Simulation summary

Bi2Au3KRb2 (R-3m) | PBEsol | min. optical phonon freq. at Γ (imag. as negative) 14.81 cm-1
Bi3In4Sb (I4mm) | HISS (remark: doubtful: it relaxed to a cell whose proportions differ from the given one's by over 8%) | incompressibility 30 GPa
Cs2NaIrO6 (Fm-3m) | r2SCAN | average volume per atom 16.3 A^3/atom
Sn2Ta6As (P-62m) | PET-MAD-S 1.6 (machine-learned potential) | heat of formation -0.09 eV per atom
MnCsC3N3 (Fm-3m), ε_[111] = -0.75%, uniaxial | PBEsol+SOC | calculated electronic band gap 0.00 eV
Fe3Pt (P2/m) | AM05 | net spin moment 2.11 μB/atom; vs experiment: Fe3Pt (Cu3Au (L1_2) type, ordered, Pm-3m): saturation moment per atom = 2.2 μB (extrapolated to 0 K, magnetization)
CO2 (Pnma), under 1 GPa | HSE06+D3 (remark: without LO-TO splitting) | highest phonon wavenumber at q = 0 (without LO–TO splitting) 2486 cm-1; vs experiment: CO2 (alpha-CO2 (cubic), Pa-3): highest zone-centre phonon = 2344 cm⁻¹ (film, 65 K, infrared transmission spectroscopy)
Ga2ScAg3Se6 (I-4) | HSE06 | calculated electronic band gap 2.02 eV
In3NAsSb (Cm) | HSEsol | calculated electronic band gap 0.00 eV
In4AlP2As3 (R3m) | MACE-MPA-0 (machine-learned potential) | incompressibility 63 GPa
AlSH (P-6m2) | PET-OMAD-S (machine-learned potential) | C44 5.32 GPa | polycrystalline Poisson's ratio ν (Hill average) 0.438
PdRhO2 delafossite, ε_[0001] = -1.6%, uniaxial | r2SCAN | lattice parameter a 3.061 Å | cell parameter along the c axis 17.82 Å | ρ 8.314 g/cm^3 | mean distance to the closest neighbouring atom 1.991 Å | minimum distance from Pd to its nearest neighbors 1.979 Å | first-shell Pd bond distance (max.) 1.979 Å; vs experiment: unstrained PdRhO2 (R-3m): a = 3.021, c = 18.083 Å (powder X-ray diffraction)
In9AgNi5 (P31m) | AM05 (remark: doubtful: it includes the strain energy of another functional's geometry) | heat of formation -0.09 eV per atom
Pb2BiTaO6 (C2/m) | MACE-MPA-0+D3(BJ) (machine-learned potential) (remark: without LO-TO splitting) | highest phonon wavenumber at q = 0 (without LO–TO splitting) 715 cm-1
YAgCuCd (F-43m) | PBEsol | average volume per atom 18.9 A^3/atom
Ga2Ir (C2/m) | r2SCAN | mean first-shell distance ⟨R⟩ for the Ga site 2.684 Å
CSe (Pnma) | HSE06+D3 | average volume per atom 33.0 A^3/atom
InCuIrZr (F-43m) | optPBE-vdW | incompressibility 148 GPa
Sc4SnPTe2 (P2/m) | r2SCAN | average of the 6 shortest interatomic distances from the P site 2.709 Å
scheelite-type SrMoO4 (I41/a) | r2SCAN | calculated minimum direct band gap 4.124 eV
D022 Al3V, +3.6% shear deformation between [100] and [001] | PBEsol+DMFT | largest persistent d-electron local moment in the paramagnet 0.150 Bohr magnetons | largest instantaneous d-shell magnetic moment 1.845 Bohr magnetons | quasiparticle mass enhancement 1.255
RhAuGeS4 (Imma) | r2SCAN | heat of formation -0.42 eV per atom
Zr2VNiGe2 (P-4m2) | MACE-MPA-0 (machine-learned potential) | min. optical phonon freq. at Γ (imag. as negative) 98.86 cm-1
2H-WSSe | rev-vdW-DF2 | DOS within ~0.2 eV of EF 0.313 states/eV per atom
Sc8C2N2Se3S (C2/m), (001) biaxial strain, ε = -3% | MS0 | DOS within ~0.4 eV of EF 0.250 states/eV per atom
VNO2F6 (Cmmm) | HSE06+D3 | average volume per atom 13.0 A^3/atom
ScBiSn2Se2S3 (Cm), (001) biaxial strain, ε = +2.4% | r2SCAN | electron effective mass m* 0.22 m₀
C8H10N2O3 (Cc) | HSE06+D3(BJ) | calculated electronic band gap 3.66 eV
Ru3Mo2Co (P-6m2), in the unit cell of WMo2Ru3 | PBEsol | net spin moment 0.28 μB/atom
CsCl-type CoSi (Pm-3m), (001) biaxial strain, ε = -3% | PBEsol | DOS within ~0.2 eV of EF 0.551 states/eV per atom | mean Fermi speed 3.782 10⁵ m/s | degree of spin polarisation around EF -13.44 % | largest on-site spin moment 0.450 Bohr magnetons | ⟨σ∥⟩ (tension positive) -0.414 GPa
Ga2Sc3N5 (I-4m2), -3.6% biaxial strain parallel to (001), zero out-of-plane strain | HSE06 | calculated minimum direct band gap 3.044 eV
2H-WTe2 (P6_3/mmc) | DD-RSH-CAM | median photon energy of the optical transitions 3.981 eV